Relaxed structures from a DFT study of Ni on Cd's site in CdSe (P63mc)

They can include metastable forms and reference structures, such as a clean host or a free molecule. Learned potentials proposed many of the starting structures, and made any amorphous part.

A periodic cell (Cd23NiSe24, net moment 2 μB), relaxed in HSE06:
48
Lattice="8.6326 0 -7.0431 -4.3163 7.476 -7.0431 4.3163 7.476 7.0431" pbc="T T T"
Cd 6.43 8.752 -10.63
Se 2.147 8.735 -7.953
Se 6.448 8.725 -7.962
Se 4.282 4.981 -7.918
Cd 6.437 6.237 -7.055
Cd 4.382 2.495 -7.014
Cd 2.134 6.24 -7.037
Cd 8.62 9.938 -7.036
Cd 4.306 9.986 -7.035
Se 8.63 2.513 -4.623
Se 4.303 2.491 -4.36
Se -2.141 6.22 -4.361
Se 2.129 6.227 -4.381
Se 6.462 6.244 -4.402
Se 0 9.966 -4.418
Se 4.32 9.968 -4.388
Se 8.663 9.955 -4.38
Se 6.481 13.715 -4.417
Cd 6.516 1.272 -3.574
Cd 8.624 4.957 -3.569
Cd 2.144 1.237 -3.472
Cd 4.307 5 -3.521
Cd 2.152 8.721 -3.515
Cd 6.491 8.73 -3.508
Cd 0.005 12.451 -3.527
Cd 4.326 12.472 -3.529
Cd 8.628 12.457 -3.528
Cd 0.002 4.956 -3.436
Cd 10.838 8.754 -3.44
Se 4.292 4.98 -0.866
Se 8.655 5.005 -0.907
Se 2.146 8.676 -0.865
Se 6.525 8.723 -0.86
Se -0.004 12.432 -0.874
Se 4.305 12.446 -0.88
Se 2.032 1.237 -0.804
Se -0.06 4.844 -0.77
Se 10.979 8.85 -0.776
Ni 0.081 2.512 -0.044
Cd 4.268 2.468 -0.03
Cd 2.11 6.18 0.038
Cd 6.472 6.216 -0.009
Cd 10.822 6.291 -0.031
Cd 4.324 9.938 -0.017
Cd 2.149 13.665 0.032
Se 6.476 6.235 2.646
Se 4.335 9.974 2.637
Se 2.16 6.259 2.69

A periodic cell (Cd23NiSe24, charge -1, net moment 1 μB), relaxed in HSE06 with forces of up to 0.13 eV/Å left:
48
Lattice="8.6326 0 -7.0431 -4.3163 7.476 -7.0431 4.3163 7.476 7.0431" pbc="T T T"
Cd 4.326 4.995 -10.575
Cd 6.416 8.753 -10.576
Se 4.298 4.974 -7.921
Se 2.113 8.733 -7.921
Se 6.453 8.7 -7.914
Cd 4.411 2.457 -7.055
Cd 2.138 6.225 -7.053
Cd 6.519 6.173 -7.076
Cd -2.179 6.293 -7.058
Ni 8.639 2.497 -6.986
Cd 4.293 9.969 -7.041
Cd 8.624 9.953 -7.048
Se 8.639 2.496 -4.543
Se 4.313 2.476 -4.389
Se -2.138 6.236 -4.392
Se 2.146 6.221 -4.396
Se 6.484 6.221 -4.404
Se -0.012 9.961 -4.413
Se 4.32 9.968 -4.385
Se 8.66 9.964 -4.392
Se 6.482 13.723 -4.413
Cd 6.536 1.286 -3.543
Cd 8.637 4.915 -3.531
Cd 4.321 4.977 -3.527
Cd 2.144 8.718 -3.525
Cd 6.496 8.71 -3.529
Cd 4.324 12.48 -3.535
Cd 2.145 1.259 -3.441
Cd -0.005 4.965 -3.447
Cd 10.834 8.739 -3.446
Se 4.288 4.972 -0.871
Se 8.649 4.998 -0.868
Se 2.139 8.665 -0.876
Se 6.509 8.722 -0.879
Se -0.007 12.446 -0.883
Se 4.285 12.457 -0.885
Se 1.948 1.308 -0.82
Se -0.045 4.771 -0.825
Se 10.979 8.834 -0.816
Cd 4.19 2.438 -0.042
Cd 2.047 6.139 -0.011
Cd 6.457 6.217 -0.009
Cd 10.815 6.327 -0.042
Cd 4.311 9.942 -0.028
Se 6.47 6.248 2.646
Se 4.329 9.973 2.609
Se 2.143 6.249 2.655
Cd 4.306 4.982 3.503

A periodic cell (Cd23NiSe24, charge +2, net moment 2 μB), relaxed in HSE06:
48
Lattice="8.6326 0 -7.0431 -4.3163 7.476 -7.0431 4.3163 7.476 7.0431" pbc="T T T"
Cd 4.294 4.991 -10.555
Cd 6.453 8.735 -10.591
Se 4.286 4.993 -7.91
Se 2.127 8.745 -7.947
Se 6.463 8.693 -7.939
Cd 6.494 6.179 -7.061
Cd 4.31 2.518 -6.991
Ni 8.553 2.453 -7.034
Cd -2.201 6.293 -6.996
Cd 2.129 6.254 -7.026
Cd 4.309 9.959 -7.033
Cd 8.62 9.956 -7.035
Se 8.654 2.513 -4.607
Se 4.294 2.493 -4.353
Se 2.123 6.232 -4.375
Se 6.464 6.243 -4.413
Se -0.001 9.98 -4.403
Se 4.308 9.99 -4.388
Se 8.632 9.974 -4.387
Se 6.47 13.727 -4.413
Se -2.141 6.221 -4.349
Cd 6.511 1.278 -3.558
Cd 8.607 4.971 -3.557
Cd 4.298 5.004 -3.521
Cd 2.148 8.724 -3.504
Cd 6.464 8.728 -3.515
Cd -0.002 12.46 -3.511
Cd 4.301 12.486 -3.509
Cd 2.111 1.276 -3.425
Cd -0.001 4.946 -3.425
Se 4.319 5.006 -0.873
Se 8.626 4.981 -0.901
Se 2.138 8.684 -0.861
Se 6.481 8.737 -0.871
Se -0.003 12.461 -0.865
Se 4.265 12.508 -0.865
Se 1.965 1.372 -0.757
Se 0.011 4.76 -0.759
Se 10.861 8.799 -0.826
Cd 4.279 2.513 -0.008
Cd 2.144 6.189 0.041
Cd 6.486 6.246 0.026
Cd 10.791 6.243 -0.014
Cd 4.301 9.991 -0.031
Se 4.314 9.98 2.623
Se 2.153 6.252 2.684
Se 6.465 6.278 2.673
Cd 2.172 8.756 3.541

A periodic cell (Cd23NiSe24, charge +4, net moment 2 μB), relaxed in HSE06:
48
Lattice="8.6326 0 -7.0431 -4.3163 7.476 -7.0431 4.3163 7.476 7.0431" pbc="T T T"
Se 2.136 8.745 -7.953
Se 4.293 4.987 -7.935
Se 6.476 8.688 -7.946
Cd 6.506 6.172 -7.08
Cd 2.149 6.256 -7.055
Cd 4.325 9.973 -7.06
Cd 4.398 2.502 -7.038
Ni 8.631 2.526 -6.968
Cd -2.194 6.291 -7.04
Se 8.637 2.471 -4.52
Se 4.296 2.482 -4.387
Se -2.156 6.219 -4.391
Se 2.136 6.229 -4.404
Se 6.47 6.225 -4.433
Se 0.004 9.968 -4.437
Se 4.317 9.968 -4.412
Se 8.648 9.951 -4.392
Se 6.469 13.701 -4.44
Cd 6.461 1.23 -3.563
Cd 8.624 4.979 -3.56
Cd -2.139 8.718 -3.551
Cd 2.116 1.251 -3.495
Cd -0.005 4.941 -3.523
Cd 4.302 4.983 -3.532
Cd 2.145 8.717 -3.53
Cd 6.468 8.708 -3.526
Cd 8.611 12.445 -3.535
Cd 4.306 12.459 -3.537
Se 4.333 4.993 -0.89
Se 8.674 4.997 -0.91
Se 2.153 8.673 -0.881
Se 6.524 8.745 -0.881
Se 0.01 12.434 -0.893
Se 4.277 12.498 -0.885
Se 1.937 1.366 -0.814
Se 0.008 4.768 -0.846
Se 11.009 8.857 -0.816
Cd 4.258 2.489 -0.052
Cd 4.325 9.971 -0.065
Cd 2.146 6.17 0.002
Cd 6.508 6.241 -0.018
Cd 10.838 6.291 -0.048
Cd 0.011 9.94 -0.003
Se 6.471 6.248 2.639
Se 4.317 9.969 2.591
Se 2.158 6.251 2.655
Cd 4.312 4.973 3.506
Cd 2.19 8.74 3.545

A periodic cell (Cd23NiSe24, charge -2), relaxed in HSE06:
48
Lattice="8.6326 0 -7.0431 -4.3163 7.476 -7.0431 4.3163 7.476 7.0431" pbc="T T T"
Cd 4.334 5.003 -10.584
Cd 6.434 8.764 -10.584
Se 4.316 4.96 -7.927
Se 2.12 8.724 -7.936
Se 6.462 8.68 -7.927
Cd 6.556 6.143 -7.107
Cd 2.152 6.217 -7.068
Cd -2.196 6.336 -7.065
Ni 8.587 2.488 -7.024
Cd 4.3 9.946 -7.045
Se 8.655 2.48 -4.576
Se 4.322 2.478 -4.401
Se -2.13 6.247 -4.404
Se 2.168 6.224 -4.413
Se 6.51 6.216 -4.438
Se 0.002 9.982 -4.417
Se 4.33 9.975 -4.393
Se 8.659 9.977 -4.414
Se 6.486 13.722 -4.423
Cd 6.552 1.29 -3.556
Cd 8.658 4.898 -3.563
Cd 0.009 4.979 -3.472
Cd 4.347 4.983 -3.542
Cd 2.153 8.722 -3.537
Cd 6.507 8.707 -3.546
Cd 10.813 8.736 -3.458
Cd 4.33 12.487 -3.526
Cd 2.147 1.289 -3.433
Se 0.023 4.778 -0.85
Se 4.312 4.986 -0.884
Se 8.636 4.966 -0.899
Se 2.136 8.687 -0.887
Se 6.482 8.725 -0.894
Se -0.009 12.467 -0.883
Se 4.27 12.48 -0.876
Se 1.964 1.361 -0.807
Se 10.933 8.791 -0.836
Cd 4.223 2.465 -0.041
Cd 2.085 6.167 -0.021
Cd 6.477 6.224 -0.009
Cd 10.776 6.297 -0.047
Cd 8.696 9.913 -0.024
Cd -0.017 9.969 -0.026
Cd 4.296 9.961 -0.026
Se 2.156 6.25 2.638
Se 6.487 6.275 2.647
Se 4.321 9.976 2.613
Cd 4.325 5.006 3.502

A periodic cell (Cd23NiSe24, charge +4, net moment 2 μB), relaxed in HSE06 with forces of up to 0.15 eV/Å left:
48
Lattice="8.6326 0 -7.0431 -4.3163 7.476 -7.0431 4.3163 7.476 7.0431" pbc="T T T"
Se 2.144 8.748 -7.952
Se 6.472 8.691 -7.953
Se 4.294 4.991 -7.929
Cd 6.484 6.185 -7.061
Cd 4.376 2.521 -6.996
Ni 8.63 2.496 -7.013
Cd -2.192 6.266 -6.997
Cd 2.156 6.262 -7.033
Cd 4.327 9.982 -7.04
Se 8.63 2.491 -4.64
Se 4.289 2.477 -4.357
Se -2.145 6.212 -4.356
Se 2.127 6.22 -4.383
Se 6.463 6.233 -4.423
Se 8.655 9.948 -4.375
Se 0 9.964 -4.416
Se 4.313 9.97 -4.391
Se 6.472 13.702 -4.418
Cd 6.475 1.24 -3.56
Cd 8.613 4.98 -3.56
Cd -2.165 8.724 -3.559
Cd 2.101 1.26 -3.476
Cd -0.001 4.919 -3.486
Cd 4.299 4.984 -3.529
Cd 2.143 8.71 -3.516
Cd 6.467 8.713 -3.513
Cd -0.005 12.44 -3.519
Cd 8.61 12.445 -3.529
Cd 4.304 12.464 -3.518
Se 4.331 4.998 -0.883
Se 8.669 5 -0.91
Se 2.149 8.668 -0.867
Se 6.536 8.739 -0.867
Se 0.016 12.432 -0.875
Se 4.28 12.508 -0.868
Se 1.927 1.37 -0.768
Se 0.01 4.726 -0.779
Se 11.014 8.858 -0.781
Cd 4.333 9.97 -0.067
Cd 4.291 2.512 -0.019
Cd 2.169 6.18 0.044
Cd 6.503 6.238 0.011
Cd 10.838 6.262 -0.016
Cd 0.01 9.938 0.017
Se 4.318 9.966 2.586
Se 2.16 6.25 2.688
Se 6.468 6.252 2.667
Cd 2.199 8.745 3.55

A periodic cell (Cd23NiSe24, charge +2), relaxed in DD-RSH-CAM:
48
Lattice="8.6326 0 -7.0431 -4.3163 7.476 -7.0431 4.3163 7.476 7.0431" pbc="T T T"
Cd 6.416 8.747 -10.616
Se 6.43 8.742 -7.954
Se 4.272 4.996 -7.904
Se 2.132 8.755 -7.947
Cd 4.388 2.508 -7.006
Cd -2.182 6.213 -7.001
Cd 2.124 6.265 -7.026
Cd 6.428 6.258 -7.044
Cd 8.608 9.944 -7.026
Cd 4.291 10.008 -7.032
Se 8.624 2.51 -4.597
Se 4.293 2.49 -4.355
Se -2.157 6.219 -4.355
Se 2.116 6.223 -4.373
Se 6.448 6.247 -4.393
Se -0.016 9.962 -4.418
Se 4.305 9.971 -4.384
Se 8.65 9.955 -4.372
Se 6.469 13.717 -4.417
Cd 6.501 1.266 -3.56
Cd 8.603 4.96 -3.56
Cd 2.125 1.231 -3.455
Cd 4.287 4.993 -3.505
Cd 2.132 8.716 -3.508
Cd 6.468 8.733 -3.491
Cd -0.013 12.439 -3.516
Cd 4.304 12.47 -3.519
Cd 8.605 12.455 -3.513
Cd -0.019 4.954 -3.422
Cd 10.82 8.746 -3.442
Se 4.281 4.997 -0.856
Se 8.64 5.02 -0.902
Se 2.141 8.703 -0.86
Se -0.012 12.441 -0.866
Se 4.291 12.47 -0.87
Se 2.012 1.261 -0.792
Se -0.06 4.888 -0.768
Se 6.518 8.746 -0.848
Se 10.956 8.842 -0.785
Ni 0.043 2.537 -0.026
Cd 4.25 2.482 -0.03
Cd 2.109 6.21 0.041
Cd 6.466 6.235 -0.002
Cd 10.812 6.293 -0.031
Cd 4.32 9.961 -0.017
Se 4.327 9.976 2.646
Se 6.461 6.236 2.651
Se 2.152 6.255 2.692

A periodic cell (Cd23NiSe24, charge +1, net moment 3 μB), relaxed in DD-RSH-CAM:
48
Lattice="8.6326 0 -7.0431 -4.3163 7.476 -7.0431 4.3163 7.476 7.0431" pbc="T T T"
Se 4.303 4.981 -7.913
Se 2.145 8.735 -7.946
Se 6.471 8.695 -7.942
Cd 6.508 6.187 -7.071
Cd 4.324 2.499 -7.01
Ni 8.584 2.46 -7.05
Cd 2.146 6.244 -7.04
Cd -2.176 6.28 -7.014
Cd 4.32 9.957 -7.037
Se 8.655 2.499 -4.552
Se 4.311 2.485 -4.367
Se -2.137 6.221 -4.365
Se 2.141 6.222 -4.391
Se 6.478 6.228 -4.418
Se 0.012 9.97 -4.411
Se 4.321 9.976 -4.391
Se 8.646 9.967 -4.398
Se 6.484 13.718 -4.413
Cd 6.523 1.27 -3.558
Cd 8.631 4.958 -3.555
Cd -2.17 8.735 -3.552
Cd 0.009 4.951 -3.452
Cd 4.316 4.992 -3.526
Cd 2.16 8.713 -3.518
Cd 6.486 8.716 -3.525
Cd 0.011 12.453 -3.517
Cd 4.321 12.475 -3.519
Cd 8.63 12.458 -3.52
Cd 2.139 1.257 -3.446
Se 4.327 4.997 -0.876
Se 8.635 4.97 -0.9
Se 2.149 8.684 -0.872
Se 6.481 8.731 -0.879
Se 0.007 12.457 -0.868
Se 4.286 12.485 -0.874
Se 2.032 1.328 -0.797
Se 0.019 4.825 -0.804
Se 10.842 8.766 -0.836
Cd 4.293 2.5 -0.018
Cd 2.15 6.192 0.027
Cd 6.494 6.239 0.011
Cd 10.796 6.238 -0.018
Cd -0.002 9.955 -0.002
Cd 4.309 9.975 -0.024
Se 4.326 9.967 2.632
Se 2.169 6.244 2.671
Se 6.477 6.256 2.659
Cd 2.178 8.739 3.55

A periodic cell (Cd23NiSe24, net moment 2 μB), relaxed in DD-RSH-CAM:
48
Lattice="8.6326 0 -7.0431 -4.3163 7.476 -7.0431 4.3163 7.476 7.0431" pbc="T T T"
Cd 6.442 8.748 -10.616
Se 6.449 8.722 -7.953
Se 4.281 4.982 -7.918
Se 2.153 8.731 -7.949
Cd 6.437 6.235 -7.054
Cd 4.368 2.496 -7.015
Cd 2.134 6.239 -7.037
Cd 8.621 9.939 -7.036
Cd 4.306 9.985 -7.032
Se 8.634 2.511 -4.565
Se 4.305 2.493 -4.362
Se -2.144 6.22 -4.362
Se 2.135 6.231 -4.384
Se 6.461 6.246 -4.401
Se 0.002 9.967 -4.417
Se 4.32 9.967 -4.387
Se 8.657 9.957 -4.384
Se 6.479 13.712 -4.416
Cd 6.51 1.266 -3.566
Cd 8.624 4.966 -3.559
Cd 2.148 1.236 -3.487
Cd 0.005 4.963 -3.453
Cd 4.308 5.001 -3.521
Cd 2.153 8.722 -3.516
Cd 6.49 8.731 -3.508
Cd 10.829 8.75 -3.454
Cd 0.005 12.45 -3.527
Cd 4.326 12.47 -3.53
Cd 8.626 12.456 -3.528
Se 4.295 4.983 -0.867
Se 8.65 5 -0.901
Se 2.148 8.684 -0.868
Se 6.519 8.722 -0.862
Se -0.003 12.43 -0.874
Se 4.303 12.447 -0.881
Se 2.062 1.239 -0.82
Se -0.041 4.874 -0.793
Se 10.934 8.821 -0.798
Ni 0.063 2.506 -0.031
Cd 4.286 2.475 -0.028
Cd 2.122 6.194 0.037
Cd 6.473 6.217 -0.009
Cd 10.816 6.276 -0.03
Cd 4.324 9.94 -0.017
Cd 2.148 13.664 0.032
Se 6.478 6.231 2.645
Se 4.334 9.975 2.636
Se 2.162 6.255 2.688

A periodic cell (Cd23NiSe24, charge -1, net moment 1 μB), relaxed in DD-RSH-CAM:
48
Lattice="8.6326 0 -7.0431 -4.3163 7.476 -7.0431 4.3163 7.476 7.0431" pbc="T T T"
Cd 4.327 4.996 -10.573
Cd 6.423 8.749 -10.571
Se 4.3 4.972 -7.916
Se 2.123 8.726 -7.919
Se 6.453 8.7 -7.909
Cd 2.137 6.221 -7.054
Cd 6.514 6.178 -7.072
Cd -2.176 6.284 -7.059
Cd 8.622 9.954 -7.051
Ni 8.637 2.494 -6.99
Cd 4.294 9.965 -7.042
Se 8.643 2.498 -4.504
Se 4.314 2.479 -4.395
Se -2.14 6.237 -4.396
Se 2.149 6.218 -4.399
Se 6.485 6.221 -4.403
Se -0.011 9.963 -4.413
Se 4.319 9.969 -4.386
Se 8.657 9.969 -4.397
Se 6.484 13.725 -4.411
Cd 6.532 1.286 -3.542
Cd 8.641 4.924 -3.525
Cd -0.004 4.969 -3.452
Cd 4.322 4.977 -3.526
Cd 2.145 8.717 -3.529
Cd 6.497 8.713 -3.531
Cd 10.825 8.733 -3.456
Cd 4.325 12.482 -3.537
Cd 2.151 1.259 -3.449
Se 4.286 4.969 -0.869
Se 8.64 4.994 -0.863
Se 2.143 8.679 -0.877
Se 6.495 8.721 -0.879
Se -0.008 12.449 -0.878
Se 4.287 12.451 -0.885
Se 1.992 1.291 -0.832
Se -0.035 4.816 -0.834
Se 10.928 8.803 -0.835
Cd 4.209 2.439 -0.04
Cd 2.06 6.157 -0.014
Cd 6.453 6.218 -0.01
Cd 10.803 6.312 -0.038
Cd 4.309 9.945 -0.02
Cd 8.709 9.931 -0.015
Se 2.146 6.246 2.649
Se 6.469 6.247 2.644
Se 4.328 9.973 2.622
Cd 4.307 4.983 3.507

A periodic cell (Cd23NiSe24, charge +4), relaxed in DD-RSH-CAM:
48
Lattice="8.6326 0 -7.0431 -4.3163 7.476 -7.0431 4.3163 7.476 7.0431" pbc="T T T"
Se 4.303 4.981 -7.934
Se 2.137 8.742 -7.932
Se 6.48 8.691 -7.92
Cd 2.16 6.247 -7.056
Cd 6.511 6.172 -7.09
Cd 4.323 9.978 -7.058
Cd 4.386 2.487 -7.045
Ni 8.619 2.504 -6.989
Cd -2.189 6.292 -7.037
Se 8.659 2.474 -4.493
Se 4.301 2.467 -4.39
Se -2.153 6.218 -4.387
Se 2.151 6.216 -4.402
Se 6.479 6.212 -4.432
Se 0.005 9.971 -4.415
Se 4.321 9.97 -4.402
Se 8.636 9.97 -4.411
Se 6.465 13.716 -4.425
Cd 2.113 1.27 -3.472
Cd 6.495 1.253 -3.544
Cd -0.005 4.941 -3.52
Cd 8.632 4.948 -3.548
Cd 4.315 4.964 -3.541
Cd -2.152 8.717 -3.527
Cd 2.154 8.707 -3.539
Cd 6.48 8.693 -3.549
Cd 4.307 12.463 -3.533
Cd 8.607 12.458 -3.54
Se 0.008 4.779 -0.86
Se 4.334 4.994 -0.889
Se 8.664 5.003 -0.893
Se 2.157 8.684 -0.886
Se 6.52 8.737 -0.896
Se 10.945 8.831 -0.872
Se 0 12.461 -0.889
Se 4.282 12.501 -0.878
Se 1.974 1.359 -0.809
Cd 4.334 9.97 -0.077
Cd 4.267 2.494 -0.034
Cd 2.133 6.169 -0.021
Cd 6.5 6.245 0.002
Cd 10.82 6.306 -0.041
Cd 0.015 9.96 -0.02
Se 2.147 6.248 2.637
Se 4.314 9.962 2.58
Se 6.466 6.257 2.656
Cd 4.299 4.982 3.504
Cd 2.168 8.738 3.516

A periodic cell (Cd23NiSe24, charge -2), relaxed in DD-RSH-CAM with forces of up to 0.16 eV/Å left:
48
Lattice="8.6326 0 -7.0431 -4.3163 7.476 -7.0431 4.3163 7.476 7.0431" pbc="T T T"
Cd 4.332 5.007 -10.573
Cd 6.413 8.784 -10.599
Se 4.307 4.961 -7.915
Se 2.144 8.718 -7.946
Se 6.46 8.686 -7.943
Cd 2.147 6.219 -7.061
Cd 6.52 6.164 -7.09
Cd 8.608 9.972 -7.062
Cd -2.181 6.307 -7.048
Cd 4.307 9.947 -7.035
Se 8.64 2.476 -4.71
Se 4.326 2.487 -4.377
Se 2.169 6.222 -4.406
Se 6.509 6.212 -4.435
Se -2.129 6.254 -4.389
Se 0.003 9.987 -4.395
Se 4.328 9.976 -4.386
Se 8.661 9.984 -4.404
Se 6.494 13.725 -4.415
Cd 6.561 1.294 -3.565
Cd 8.644 4.878 -3.572
Cd 6.503 8.709 -3.552
Cd 2.152 1.283 -3.457
Cd 0.013 4.966 -3.506
Cd 4.348 4.992 -3.527
Cd 2.156 8.722 -3.53
Cd 10.812 8.742 -3.471
Cd 4.338 12.484 -3.524
Se 0.026 4.81 -0.853
Se 4.311 4.989 -0.867
Se 8.629 4.954 -0.913
Se 2.118 8.675 -0.879
Se 6.468 8.71 -0.9
Se -0.006 12.478 -0.863
Se 4.276 12.472 -0.876
Se 2.042 1.365 -0.81
Se 10.855 8.789 -0.819
Ni -0.022 2.477 -0.142
Cd 4.302 2.49 -0.006
Cd 2.117 6.181 0.022
Cd 6.482 6.217 0.002
Cd 10.761 6.263 -0.03
Cd 8.622 9.939 0.015
Cd 4.286 9.951 -0.045
Se 4.323 9.963 2.608
Se 2.154 6.246 2.676
Se 6.49 6.271 2.662
Cd 4.333 5.004 3.522

A periodic cell (Cd23NiSe24, charge -2, net moment 2 μB), relaxed in DD-RSH-CAM:
48
Lattice="8.6326 0 -7.0431 -4.3163 7.476 -7.0431 4.3163 7.476 7.0431" pbc="T T T"
Cd 4.333 5 -10.581
Cd 6.448 8.768 -10.605
Se 2.145 8.72 -7.963
Se 6.454 8.688 -7.955
Se 4.303 4.968 -7.932
Cd 2.145 6.224 -7.058
Cd 6.504 6.172 -7.087
Cd 8.604 9.965 -7.061
Cd -2.189 6.286 -7.038
Cd 4.306 9.944 -7.025
Se 8.655 2.501 -4.625
Se 4.323 2.496 -4.377
Se -2.125 6.246 -4.385
Se 2.169 6.232 -4.404
Se 6.502 6.23 -4.435
Se 0.016 9.986 -4.4
Se 4.33 9.975 -4.383
Se 8.651 9.979 -4.409
Se 6.487 13.719 -4.412
Cd 6.539 1.283 -3.574
Cd 8.642 4.929 -3.569
Cd 2.156 1.275 -3.48
Cd 0.022 4.971 -3.505
Cd 4.344 5.003 -3.531
Cd 2.163 8.723 -3.524
Cd 6.502 8.716 -3.545
Cd 4.336 12.478 -3.518
Se 4.314 4.994 -0.881
Se 8.628 4.953 -0.916
Se 2.119 8.679 -0.879
Se 6.468 8.71 -0.896
Se -0.007 12.466 -0.877
Se 4.275 12.476 -0.872
Se 2.055 1.344 -0.823
Se 0.024 4.814 -0.84
Se 10.829 8.764 -0.85
Ni -0.04 2.45 -0.094
Cd 4.311 2.502 -0.006
Cd 2.132 6.188 0.024
Cd 6.482 6.219 0.001
Cd 10.768 6.234 -0.022
Cd 4.286 9.953 -0.041
Cd 8.608 9.957 0.018
Se 4.325 9.97 2.612
Se 2.165 6.242 2.67
Se 6.5 6.263 2.654
Cd 4.342 5.005 3.517
Cd 2.172 8.741 3.537

A periodic cell (Cd23NiSe24, charge +4, net moment 2 μB), relaxed in DD-RSH-CAM:
48
Lattice="8.6326 0 -7.0431 -4.3163 7.476 -7.0431 4.3163 7.476 7.0431" pbc="T T T"
Cd 6.465 8.719 -10.567
Se 4.308 4.985 -7.919
Se 2.136 8.741 -7.92
Se 6.481 8.697 -7.916
Cd 6.522 6.181 -7.078
Cd 4.397 2.487 -7.037
Ni 8.638 2.514 -6.957
Cd 2.162 6.25 -7.042
Cd -2.182 6.298 -7.036
Cd 4.326 9.976 -7.05
Se 8.631 2.478 -4.452
Se 4.3 2.477 -4.382
Se -2.154 6.222 -4.385
Se 2.14 6.22 -4.389
Se 6.473 6.218 -4.419
Se -0.009 9.961 -4.414
Se 4.312 9.968 -4.394
Se 8.644 9.956 -4.381
Se 6.466 13.707 -4.415
Cd 6.475 1.24 -3.531
Cd 2.12 1.256 -3.479
Cd -0.009 4.944 -3.498
Cd 4.308 4.975 -3.525
Cd 8.62 4.96 -3.534
Cd 2.143 8.712 -3.522
Cd 6.47 8.703 -3.523
Cd 10.809 8.726 -3.485
Cd -0.014 12.442 -3.521
Cd 4.305 12.461 -3.523
Cd 8.615 12.452 -3.526
Se 4.329 4.996 -0.873
Se 8.664 5.004 -0.879
Se 2.158 8.686 -0.869
Se 6.518 8.739 -0.872
Se 0.009 12.446 -0.872
Se 4.287 12.496 -0.867
Se 2.004 1.336 -0.822
Se 0.011 4.826 -0.844
Se 10.948 8.818 -0.83
Cd 4.331 9.974 -0.055
Cd 4.264 2.488 -0.034
Cd 2.134 6.18 0.003
Cd 6.502 6.241 0.006
Cd 10.827 6.295 -0.032
Cd 0.014 9.949 0.01
Se 4.309 9.963 2.603
Se 2.149 6.238 2.659
Se 6.462 6.247 2.662

A periodic cell (Cd23NiSe24, charge +1, atomic moments summing to 2.5 μB), relaxed in HSE06:
48
Lattice="8.6326 0 -7.0431 -4.3163 7.476 -7.0431 4.3163 7.476 7.0431" pbc="T T T"
Cd 4.318 4.983 -10.564
Se 2.14 8.741 -7.958
Se 6.466 8.688 -7.95
Se 4.3 4.984 -7.911
Ni 8.574 2.448 -7.061
Cd 6.503 6.178 -7.068
Cd 6.487 13.696 -7.053
Cd 4.306 2.517 -6.995
Cd 2.138 6.244 -7.039
Cd -2.186 6.28 -7.003
Cd 8.625 9.945 -7.043
Cd 4.319 9.956 -7.036
Se 8.67 2.513 -4.627
Se 4.31 2.486 -4.356
Se -2.128 6.214 -4.353
Se 2.137 6.22 -4.385
Se 6.476 6.235 -4.417
Se 0.01 9.973 -4.411
Se 4.321 9.981 -4.391
Se 8.648 9.965 -4.392
Se 6.489 13.72 -4.412
Cd 6.531 1.272 -3.57
Cd 8.624 4.965 -3.569
Cd -2.165 8.728 -3.561
Cd 4.319 5.001 -3.535
Cd 2.166 8.712 -3.519
Cd 6.486 8.722 -3.528
Cd 0.022 12.454 -3.517
Cd 4.324 12.479 -3.515
Cd 2.134 1.264 -3.442
Cd 0.018 4.94 -3.448
Se 4.321 4.997 -0.878
Se 8.634 4.977 -0.911
Se 2.145 8.673 -0.87
Se 6.494 8.721 -0.878
Se 0.007 12.451 -0.866
Se 4.275 12.493 -0.87
Se 1.989 1.363 -0.768
Se 0.025 4.761 -0.77
Se 10.862 8.784 -0.824
Cd 4.299 2.509 -0.012
Cd 2.154 6.189 0.038
Cd 6.491 6.233 0.019
Cd 4.311 9.975 -0.039
Se 4.331 9.965 2.619
Se 2.171 6.242 2.683
Se 6.48 6.263 2.666
Cd 2.187 8.749 3.531

A periodic cell (Cd23NiSe24, atomic moments summing to 1.8 μB), relaxed in HSE06:
48
Lattice="8.6326 0 -7.0431 -4.3163 7.476 -7.0431 4.3163 7.476 7.0431" pbc="T T T"
Cd 6.429 8.753 -10.631
Se 2.147 8.736 -7.953
Se 6.448 8.725 -7.963
Se 4.283 4.98 -7.918
Cd 6.438 6.237 -7.056
Cd 4.384 2.494 -7.015
Cd 2.135 6.24 -7.037
Cd 8.62 9.938 -7.037
Cd 4.305 9.986 -7.036
Se 8.627 2.515 -4.626
Se 4.303 2.491 -4.361
Se -2.14 6.22 -4.361
Se 2.13 6.227 -4.381
Se 6.463 6.244 -4.402
Se 0 9.966 -4.418
Se 4.32 9.968 -4.388
Se 8.663 9.954 -4.38
Se 6.481 13.715 -4.417
Cd 6.516 1.273 -3.573
Cd 8.625 4.957 -3.569
Cd 2.145 1.237 -3.47
Cd 4.308 5 -3.521
Cd 2.152 8.721 -3.515
Cd 6.491 8.73 -3.508
Cd 0.005 12.451 -3.527
Cd 4.326 12.472 -3.529
Cd 8.629 12.457 -3.528
Cd 0.002 4.956 -3.435
Cd 10.838 8.754 -3.439
Se 4.292 4.98 -0.867
Se 8.655 5.004 -0.907
Se 2.147 8.676 -0.865
Se 6.526 8.723 -0.86
Se -0.004 12.432 -0.874
Se 4.305 12.446 -0.88
Se 2.026 1.239 -0.802
Se -0.061 4.842 -0.768
Se 10.984 8.847 -0.775
Ni 0.078 2.514 -0.043
Cd 4.266 2.468 -0.03
Cd 2.11 6.181 0.038
Cd 6.472 6.215 -0.009
Cd 10.822 6.288 -0.031
Cd 4.324 9.939 -0.016
Cd 2.149 13.667 0.032
Se 6.476 6.235 2.646
Se 4.336 9.974 2.637
Se 2.161 6.259 2.69
